Simulation summary

Compound & Symmetry & Case & Theory & Atomic volume [Å^3/atom] & experiment \\
\hline
Mg2GaSbN4 & Pc & - & DFT-HSE06 & 12.8 & - \\
PtSeS & P3m1, no. 156 & - & r2SCAN+rVV10 & 19.8 & - \\
CsLaZnTe$_3$ & Cmcm, no. 63 & - & r2SCAN+rVV10 & 38.2 & volume 37.97 Å³/atom (153 K, diffraction) \\
Ba4OF6 & P42/nmc & - & r2SCAN+rVV10 & 21.2 & - \\
Nd$_4$AsS$_3$ & I4/mmm, no. 139 & - & r2SCAN+rVV10 & 24.5 & - \\
Hg$_4$Te$_2$SeS & I-42m, no. 121 & - & r2SCAN+rVV10 & 30.9 & - \\
La$_2$Pd$_4$GaGe$_3$ & P-4m2, no. 115 & - & DFT-r2SCAN & 19.4 & - \\
beta-As$_2$Te$_3$ & - & spin polarisation off & DFT-r2SCAN & 29.5 & As2Te3 (C2/m): volume 28.45 Å³/atom (diffraction) \\
KGe$_2$VO$_6$ & C2/c, no. 15 & - & r2SCAN+U & 12.5 & - \\
NdCuAg & C2/m, no. 12 & - & DFT-r2SCAN & 21.0 & - \\
HfTi$_3$N$_2$ & Amm2, no. 38 & - & DFT-r2SCAN & 13.1 & - \\
Cr$_2$Ta$_3$O$_{12}$ & P2/c, no. 13 & - & DFT-r2SCAN & 15.9 & - \\
BaHg$_3$Cd$_8$S$_{12}$ & P1, no. 1 & - & HSEsol & 25.8 & - \\
SbSe$_2$ & C2/m, no. 12 & - & r2SCAN+rVV10 & 27.4 & - \\
La16ZnSi11 & P-4 & no spin & DFT-r2SCAN & 29.0 & - \\
NbMo$_3$B$_4$ & Amm2, no. 38 & - & DFT-r2SCAN & 10.6 & - \\